Computed values

With r²SCANh, we obtain for CdPb4S2Se3 (No. 160) a calculated band gap of 1.06 eV.
Calculations on alpha-zinc phosphide (No. 137) ((001) biaxial strain, ε = -1%) with PET-OMAD-S+D3(BJ) (machine-learned potential) yield a volume of 17.1 Å³ per atom. When unstrained Zn3P2 (P42/nmc) is measured, the volume is 18.59 Å³/atom (diffraction).
With DFT (LDA), we obtain for Sn3S4Te2 (P3m1) (-1% biaxial strain in the (0001) plane) a density of states within about 0.2 eV of the Fermi level of 0.281 states/eV per atom.
Calculations on AuPd3Lu (No. 2) with DFT-PBEsol yield a density of states within about 0.4 eV of the Fermi level of 0.549 states/eV per atom and an energy relative to the Cm order of 11.43 meV/atom.